DFT results

With r2SCAN+D3(BJ), we obtain for Hf2ZrSe4Te2 (space group P3m1) (remark: without LO-TO splitting) a top zone-centre optical mode of 251 cm⁻¹.
Calculations on Cs3K2AuSb2 (space group R-3m) with rVV10 yield a V/N of 41.5 Å³/atom.
With MGGAC, we obtain for BaCaSn3O8 (space group Cm) a direction-averaged hole mass m_h (harmonic mean) of 2.664 mₑ.
Calculations on Sc3In2GaN6 (space group P3m1) with r2SCAN+D3(BJ) yield a lowest optical phonon frequency at Γ (imaginary shown as negative) of 58.21 cm⁻¹, a mean clamped-ion dielectric constant of 6.234 and a n_avg (long-wavelength limit, mean over directions) of 2.497.
Calculations on Rb3AgO2 (space group Ibam) with r²SCAN (remark: doubtful) yield a direction-averaged hole mass m_h (harmonic mean) of 4.071 mₑ.
With vdW-DF-C09, we obtain for Zr2TaNb5Se12 (space group P1) a CBM effective mass of 1.18 mₑ.
Calculations on LaAlTe2 (space group Pm) with HSE06 (remark: without LO-TO splitting) yield a top zone-centre optical mode of 286 cm⁻¹.
Calculations on L21 FeCo2Sn with HSE06 yield a net magnetic moment μ of 1.50 μ_B/atom. In the lab, FeCo2Sn (Fm-3m) shows a saturation moment per atom of 1.295 μB (film, 5 K, magnetometry).
Calculations on Sr2SiSe5 (space group Cm) (on the lattice of Ba2SiSe5) with PBEsol yield a lowest optical phonon frequency at Γ (imaginary shown as negative) of 26.61 cm⁻¹.
With MACE-MPA-0 (machine-learned potential), we obtain for Ca2ScN3 (space group Immm) a ΔH_f of -0.80 eV/atom.
With HSE12s, we obtain for CaAgI5Br (space group P1) (on the lattice of SrAgI5Br) (remark: doubtful: the average over energy may be far from the value at the Fermi level itself, and can even change the other way) a mean density of states in a window of roughly ±0.2 eV centred on E_F of 0.611 states/eV per atom.
Calculations on Y4Ge2N (space group I4/mmm) with PET-OMAD-S (machine-learned potential) yield a B_0 of 85 GPa.